Simulation summary

With PBE+U, we obtain for Cs2RbFe2F7 (space group I4/mmm) an a-axis lattice constant of 4.361 angstrom and a length of lattice vector c of 22.97 angstrom.
With DFT-PBEsol, we obtain for Pt7Ni (space group Fm-3m) (spins ferromagnetic) an a-axis lattice constant of 7.753 angstrom, a density of 20.30 g/cc and an average nearest-neighbor distance ⟨dNN⟩ of 2.741 angstrom.
Calculations on Pb2In2S3Po2 (space group P-3m1, #164) (+1.6% biaxial strain parallel to (0001)) with r²SCAN+rVV10 yield an a-axis lattice constant of 4.259 angstrom, a length of lattice vector c of 16.48 angstrom, a density of 7.428 g/cc, an average nearest-neighbor distance ⟨dNN⟩ of 2.949 angstrom, a d_min(Po–first shell) of 2.924 angstrom and a d_max from Po to its first coordination shell of 2.924 angstrom.
With hybrid DFT (HSE06), we obtain for anti-B-sesquioxide-type Mg3N2 an a-axis lattice constant of 13.22 angstrom, a lattice parameter b of 3.276 angstrom, a length of lattice vector c of 8.062 angstrom, a density of 2.931 g/cc, an average nearest-neighbor distance ⟨dNN⟩ of 2.082 angstrom and a lattice angle β of the conventional cell of 100.7 degrees. In the lab, Mg3N2 (cubic, Ia-3) shows a density of 2.71 g/cm³ (298 K).
Calculations on SeS (space group P1, #1) (under 1.5 GPa) with HSE06+D3 yield an a-axis lattice constant of 4.258 angstrom, a lattice parameter b of 4.320 angstrom, a length of lattice vector c of 9.251 angstrom, a density of 3.685 g/cc, an average nearest-neighbor distance ⟨dNN⟩ of 2.149 angstrom and a d_min(Se–first shell) of 2.204 angstrom. Experimentally, SeS (phase not stated) at ambient pressure has a density of 3.29 g/cm³.
With DFT (r2SCAN), we obtain for Ga5P3Se3 (space group Pmm2, #25) an a-axis lattice constant of 3.861 angstrom, a lattice parameter b of 11.58 angstrom, a length of lattice vector c of 5.507 angstrom, a density of 4.575 g/cc and an average nearest-neighbor distance ⟨dNN⟩ of 2.368 angstrom.
With DFT (r2SCAN), we obtain for ScZr2Au3Al3 (space group Amm2, #38) (-1% biaxial strain parallel to (001)) an a-axis lattice constant of 4.073 angstrom, a lattice parameter b of 11.66 angstrom, a length of lattice vector c of 6.934 angstrom, a density of 9.071 g/cc, an average nearest-neighbor distance ⟨dNN⟩ of 2.692 angstrom and a d_min(Zr–first shell) of 2.861 angstrom.
Calculations on Zr2IrRu3 (space group R-3m, #166) (+0.75% biaxial strain parallel to (0001)) with DFT (r2SCAN) yield an a-axis lattice constant of 5.179 angstrom, a length of lattice vector c of 12.90 angstrom, a density of 11.27 g/cc, an average nearest-neighbor distance ⟨dNN⟩ of 2.745 angstrom, a d_min(Ru–first shell) of 2.589 angstrom and a d_max from Ru to its first coordination shell of 2.618 angstrom.
Calculations on 1T-TiSe2 (space group P-3m1, #164) (+1.5% uniaxial strain parallel to [11-20]) with r²SCAN+D3(BJ) yield an a-axis lattice constant of 3.543 angstrom, a length of lattice vector c of 6.001 angstrom, a density of 5.193 g/cc, an average nearest-neighbor distance ⟨dNN⟩ of 2.543 angstrom, a d_min(Se–first shell) of 2.543 angstrom and a d_max from Se to its first coordination shell of 2.555 angstrom. Experimentally, unstrained TiSe2 (P-3m1) has a = 3.54 Å. Experimentally, unstrained TiSe2 (hexagonal, P-3m1) has a density of 5.26 g/cm³.
Calculations on TaRu8 (space group I4/mmm, #139) (+0.5% uniaxial strain parallel to [001]) with DFT (r2SCAN) yield an a-axis lattice constant of 8.140 angstrom, a length of lattice vector c of 3.834 angstrom, a density of 12.94 g/cc, an average nearest-neighbor distance ⟨dNN⟩ of 2.644 angstrom, a d_min(Ta–first shell) of 2.747 angstrom and a d_max from Ta to its first coordination shell of 2.761 angstrom.
With r²SCAN+rVV10, we obtain for Hf2ZrS4Te2 (space group P-3m1, #164) an a-axis lattice constant of 3.743 angstrom, a length of lattice vector c of 18.64 angstrom, a density of 6.107 g/cc and an average nearest-neighbor distance ⟨dNN⟩ of 2.624 angstrom.
With hybrid DFT (HSE06), we obtain for LaBiO4 (space group C2/c) (-0.5% uniaxial strain along [010]) an a-axis lattice constant of 7.430 angstrom, a lattice parameter b of 11.52 angstrom, a length of lattice vector c of 5.316 angstrom, a density of 7.766 g/cc, an average nearest-neighbor distance ⟨dNN⟩ of 2.101 angstrom and a d_min(Bi–first shell) of 2.017 angstrom.
Calculations on W3TaS2Se4Te2 (space group P3m1, #156) (P3m1 site ordering, fraction of unlike pairs = 0%) with r²SCAN+D3(BJ) yield an a-axis lattice constant of 3.353 angstrom, a length of lattice vector c of 26.29 angstrom, a density of 8.874 g/cc and an average nearest-neighbor distance ⟨dNN⟩ of 2.565 angstrom.
With DFT (r2SCAN), we obtain for CePtSi (space group I41md, #109) (under 1.5 GPa) an a-axis lattice constant of 4.099 angstrom, a length of lattice vector c of 14.63 angstrom, a density of 9.818 g/cc, an average nearest-neighbor distance ⟨dNN⟩ of 2.640 angstrom, a d_min(Ce–first shell) of 3.133 angstrom and a d_max from Ce to its first coordination shell of 3.207 angstrom. In experiments on CePtSi (LaPtSi type, I41md) at ambient pressure, a = 4.202, c = 14.484 Å.
With hybrid DFT (HSE06), we obtain for Ca2SnO4 (space group Pbam, #55) (+1.5% biaxial strain parallel to (010)) an a-axis lattice constant of 5.833 angstrom, a lattice parameter b of 9.616 angstrom, a length of lattice vector c of 3.315 angstrom, a density of 4.695 g/cc, an average nearest-neighbor distance ⟨dNN⟩ of 2.160 angstrom and a d_min(O–first shell) of 2.018 angstrom. Experiment gives Ca2SnO4 (orthorhombic Pb2PtO4-type, Pbam) a = 5.75, b = 9.699, c = 3.266 Å (powder XRD, on the paper's own axes).
With DFT (r2SCAN), we obtain for Pd2Si (space group P63/mmc, #194) (under 15 GPa) an a-axis lattice constant of 4.113 angstrom, a length of lattice vector c of 5.404 angstrom, a density of 10.11 g/cc, an average nearest-neighbor distance ⟨dNN⟩ of 2.484 angstrom, a d_min(Pd–first shell) of 2.375 angstrom and a d_max from Pd to its first coordination shell of 2.732 angstrom. Experimentally, Pd2Si (Fe2P type, P-62m) at ambient pressure has a density of 9.589 g/cm³ (X-ray density).
Calculations on Ca2AuO2I (space group R-3m, #166) (+1.5% biaxial strain parallel to (10-10)) with DFT (r2SCAN) yield an a-axis lattice constant of 3.865 angstrom, a length of lattice vector c of 30.19 angstrom, a density of 5.490 g/cc, an average nearest-neighbor distance ⟨dNN⟩ of 2.332 angstrom, a d_min(O–first shell) of 2.022 angstrom and a d_max from O to its first coordination shell of 2.022 angstrom.
Calculations on C2H6Zn (space group P21/c, #14) with r²SCAN+D3(BJ) yield an a-axis lattice constant of 6.905 angstrom, a lattice parameter b of 7.055 angstrom, a length of lattice vector c of 7.870 angstrom, a density of 1.902 g/cc, an average nearest-neighbor distance ⟨dNN⟩ of 1.185 angstrom and a lattice angle β of the conventional cell of 119.6 degrees.
Calculations on ReAgF6 (space group R-3) with DFT (r2SCAN) (remark: doubtful) yield an a-axis lattice constant of 5.209 angstrom and a length of lattice vector c of 15.10 angstrom.
With DFT (r2SCAN), we obtain for Bi3Sb2Te2 (space group C2/m) an a-axis lattice constant of 15.76 angstrom, a lattice parameter b of 4.477 angstrom, a length of lattice vector c of 7.539 angstrom, a density of 7.485 g/cc, an average nearest-neighbor distance ⟨dNN⟩ of 3.004 angstrom and a lattice angle β of the conventional cell of 110.2 degrees.
With DFT (r2SCAN), we obtain for La2Pt3Hg3 (space group Amm2, #38) (-2.4% biaxial strain parallel to (001)) an a-axis lattice constant of 4.463 angstrom, a lattice parameter b of 6.020 angstrom, a length of lattice vector c of 13.61 angstrom, a density of 13.30 g/cc, an average nearest-neighbor distance ⟨dNN⟩ of 2.865 angstrom and a d_min(Pt–first shell) of 2.780 angstrom.
Calculations on Sn4Se3SC4N4F4 (space group Pm) (-0.75% biaxial strain in the (001) plane) with r²SCAN+rVV10 yield an a-axis lattice constant of 7.624 angstrom, a lattice parameter b of 4.269 angstrom, a length of lattice vector c of 12.33 angstrom, a density of 3.824 g/cc, an average nearest-neighbor distance ⟨dNN⟩ of 1.710 angstrom and a d_min(F–first shell) of 2.219 angstrom.
With DFT (r2SCAN), we obtain for Sr2Fe2CP2 (space group C2/m) an a-axis lattice constant of 10.76 angstrom, a lattice parameter b of 3.849 angstrom, a length of lattice vector c of 7.050 angstrom, a density of 4.932 g/cc, an average nearest-neighbor distance ⟨dNN⟩ of 2.173 angstrom and a lattice angle β of the conventional cell of 123.6 degrees.
Calculations on LiAgCuTaTe4 (space group P222) with DFT (r2SCAN) yield an a-axis lattice constant of 5.986 angstrom, a lattice parameter b of 6.318 angstrom, a length of lattice vector c of 6.671 angstrom, a density of 5.724 g/cc and an average nearest-neighbor distance ⟨dNN⟩ of 2.645 angstrom.
Calculations on Hf4IrZn3 (space group Pmmm, #47) with DFT-PBEsol yield an a-axis lattice constant of 3.385 angstrom, a lattice parameter b of 4.532 angstrom, a length of lattice vector c of 8.992 angstrom, a density of 13.27 g/cc and an average nearest-neighbor distance ⟨dNN⟩ of 2.794 angstrom.
With DFT-PBEsol, we obtain for Co5Ni3Cu2 (space group Amm2, #38) an a-axis lattice constant of 4.010 angstrom, a lattice parameter b of 2.460 angstrom, a length of lattice vector c of 21.45 angstrom, a density of 9.382 g/cc and an average nearest-neighbor distance ⟨dNN⟩ of 2.451 angstrom.
Calculations on BaSr3O3 (space group Imm2, #44) (-1% biaxial strain parallel to (001)) with hybrid DFT (HSE06) yield an a-axis lattice constant of 8.070 angstrom, a lattice parameter b of 8.150 angstrom, a length of lattice vector c of 11.71 angstrom, a density of 3.864 g/cc, an average nearest-neighbor distance ⟨dNN⟩ of 2.436 angstrom and a d_min(Sr–first shell) of 2.396 angstrom.
Calculations on Ti4CN3 (space group Cmmm, #65) (+0.8% uniaxial strain parallel to [010]) with DFT (r2SCAN) yield an a-axis lattice constant of 6.019 angstrom, a lattice parameter b of 8.599 angstrom, a length of lattice vector c of 3.006 angstrom, a density of 5.239 g/cc, an average nearest-neighbor distance ⟨dNN⟩ of 2.123 angstrom and a d_min(Ti–first shell) of 2.119 angstrom.
Calculations on Cu4Zn2SnGeSe8 (space group C2) (at 1 GPa) with hybrid DFT (HSE06) (remark: doubtful: the cell may not be fully relaxed) yield an a-axis lattice constant of 7.989 angstrom, a lattice parameter b of 11.21 angstrom, a length of lattice vector c of 7.996 angstrom, a density of 5.603 g/cc, an average nearest-neighbor distance ⟨dNN⟩ of 2.419 angstrom and a (V − V0)/V0 of -1.893 %.
Calculations on CaZnBiSb (space group I4/mmm) with DFT (r2SCAN) yield an a-axis lattice constant of 4.426 angstrom, a length of lattice vector c of 22.00 angstrom, a density of 6.721 g/cc, an average nearest-neighbor distance ⟨dNN⟩ of 3.011 angstrom, a d_min(Sb–first shell) of 2.779 angstrom and a d_max from Sb to its first coordination shell of 2.779 angstrom.
With hybrid DFT (HSE06), we obtain for CdP2 (space group Pna21, #33) (under 3 GPa) an a-axis lattice constant of 9.833 angstrom, a lattice parameter b of 5.354 angstrom, a length of lattice vector c of 5.111 angstrom, a density of 4.304 g/cc, an average nearest-neighbor distance ⟨dNN⟩ of 2.270 angstrom and a d_min(P–first shell) of 2.147 angstrom. As measured, CdP2 (Pna21) has a = 9.9, b = 5.408, c = 5.171 Å (diffraction, on the paper's own axes). As measured, CdP2 (α, Pna21) at ambient pressure has a density of 4.19 g/cm³ (single crystal, directly measured density).
Calculations on AuSbO2 (space group R-3m) with DFT (r2SCAN) yield an a-axis lattice constant of 3.612 angstrom, a density of 8.455 g/cc, a d_min(Sb–first shell) of 2.323 angstrom and a d_max from Sb to its first coordination shell of 2.323 angstrom.